Simulation summary

Calculations on NaGaS2 (I-42d) with vdW-DF3-opt2 yield a mean atomic volume of 22.6 Å³/atom. Calculations on Sr2SH2 (P-3m1) with SG4 yield a lowest optical-branch frequency at the BZ center (negative for an imaginary mode) of 100.2 cm^-1, an average high-frequency dielectric constant of 4.287, a strong-absorption onset (α = 10 μm⁻¹) of 3.092 eV, a spectral reflectance at 589 nm of 15.70 %, a refractive index at 589 nm of 2.312 and a 589 nm extinction coefficient of 0.000. With GGA-PBEsol, we obtain for GdMnSi (P4/nmm) (+1% biaxial strain in the (100) plane) a c-axis lattice parameter of 7.126 Å, a ρ_calc of 7.341 g/cm3, an average distance from each atom to its closest neighbor of 2.567 Å, a minimum first-shell distance around Si of 2.391 Å, a longest Si bond length in the first coordination shell of 2.403 Å and an out-of-plane strain normal to (100) of -0.945 %. When unstrained GdMnSi (P4/nmm) is measured, a = 4.016, c = 7.16 Å (polycrystal, powder X-ray diffraction). Calculations on TiPdNiGa (F-43m) with MS-B86bl yield a ΔHf of -0.63 eV per atom. With HSE, we obtain for Hg2Zn3S5 (R3m) (-2% uniaxial strain along [1-100]) a calculated bandgap energy of 1.56 eV. With HSE, we obtain for CrB-type manganese monoboride (+1.6% biaxial strain in the (010) plane, other dimensions held) a calculated bandgap energy of 0.00 eV. When unstrained MnB (Pnma) is measured, the band gap is 0 eV (a metal, no gap). Calculations on Ge3SnC4 (Pm) with LDA yield a density of electronic states g(E) within roughly 0.2 eV on either side of the Fermi level of 0.267 states/eV per atom. With r²SCAN, we obtain for LaBiSc2O6 (Pmn21) a ΔHf of -3.22 eV per atom. Calculations on C5H8Cl8Nb2O5 (P21/c) with LDA yield a calculated bandgap energy of 2.31 eV. Calculations on scrutinyite (lead dioxide) with SevenNet-0 (machine-learned potential) yield a mean atomic volume of 14.5 Å³/atom. In experiments on PbO2 (Pbcn), the volume is 13.49 Å³/atom (diffraction). Calculations on wurtsalt ZnZrN2 with GGA-PBEsol yield a bulk elastic modulus of 194 GPa. With GGA-PBEsol, we obtain for NbRhCu2Ni2 (Imm2) a mean atomic volume of 12.2 Å³/atom. Calculations on Na2SnS2Te (Imm2) with r²SCAN (remark: doubtful) yield a mh* (harmonic average over directions) of 0.831 m_e. With PET-OMat-S (machine-learned potential), we obtain for KLaHf2O6 (Amm2) a mean atomic volume of 14.1 Å³/atom. With r²SCAN, we obtain for In3Al2PSb4 (Cm) (+4.5% shear strain between [010] and [001]) an E(ε) − E(0) of 4.852 meV/atom and a τ of 1.132 GPa. With r²SCAN, we obtain for WPt4Ag3 (I4/mmm) a mean atomic volume of 16.0 Å³/atom. Calculations on TaAgCu (P4/nmm) with r²SCAN yield a density of electronic states g(E) within roughly 0.2 eV on either side of the Fermi level of 0.400 states/eV per atom. Calculations on Ag8CuSn3 (P3m1) (at 1 GPa) with rVV10 yield a mean atomic volume of 20.0 Å³/atom. Calculations on CrFe5Si2 (I4/mmm) (on the lattice of CrFe5Al2) with GGA-PBEsol (remark: doubtful) yield an elastic stiffness constant C13 of 173.2 GPa, an elastic stiffness constant C33 of 274.8 GPa, an elastic stiffness constant C44 of 151.4 GPa, a largest on-site spin moment of 2.600 Bohr magnetons, a νH of 0.284 and an aggregate compressional wave velocity VP of 6.692 km s⁻¹. Calculations on CoPtPd2Si5 (P3m1) (+1.5% uniaxial strain along [0001]) with HSE yield a mean atomic volume of 15.1 Å³/atom. With HSE, we obtain for BeMg2SeTe2 (Imm2) (-1.2% biaxial strain in the (010) plane) a mean atomic volume of 26.7 Å³/atom. With HSE, we obtain for In2GaBP4 (I-42m) a mean atomic volume of 20.1 Å³/atom. Calculations on lanthanum manganite (Imma) with GGA-PBEsol yield a net magnetization of 0.75 μB/atom. Calculations on AgAlSe2O8 (C2/m) (at 6 GPa) with HLE17 (remark: doubtful) yield a mh* (harmonic average over directions) of 2.321 m_e. With GGA-PBEsol, we obtain for La2Ru2CPb2 (C2/m) a density of electronic states g(E) within roughly 0.2 eV on either side of the Fermi level of 0.578 states/eV per atom. With G0W0+BSE, we obtain for cubic perovskite rubidium cadmium fluoride a binding energy E_bind of the lowest momentum-direct exciton of 1.350 eV, a photon energy of the first optically allowed exciton resonance of 6.583 eV, a strong-absorption onset (α = 10 μm⁻¹) of 6.360 eV, a spectral reflectance at 589 nm of 4.264 % and a refractive index at 589 nm of 1.520. With r²SCAN, we obtain for In5Ga2As2Sb5 (R3m) (at 2 GPa) a mean atomic volume of 30.3 Å³/atom. With r²SCAN, we obtain for NaTi2Cl6 (P-31m) an a-axis lattice constant of 6.242 Å, a c-axis lattice parameter of 6.283 Å, a ρ_calc of 2.596 g/cm3 and an average distance from each atom to its closest neighbor of 2.509 Å. With DD-PBE0, we obtain for Al3LuSc2O9 (P3m1) a calculated direct band gap of 4.612 eV. Calculations on rhombohedral calcium uranate with GGA-PBEsol yield a ΔHf of -3.28 eV per atom. When it is measured, the formation enthalpy is -478.4 kcal/mol (298 K). Calculations on MgZnO2 (P3m1) (+1.5% uniaxial strain along [11-20]) with LDA+U yield a calculated bandgap energy of 2.40 eV. As measured, MgZnO2 (alloy, P63mc) has a band gap of 4.5 eV (film). Calculations on Y2TiPd6 (P6/mmm) with HSE yield a near-EF spin polarization of 12.56 %.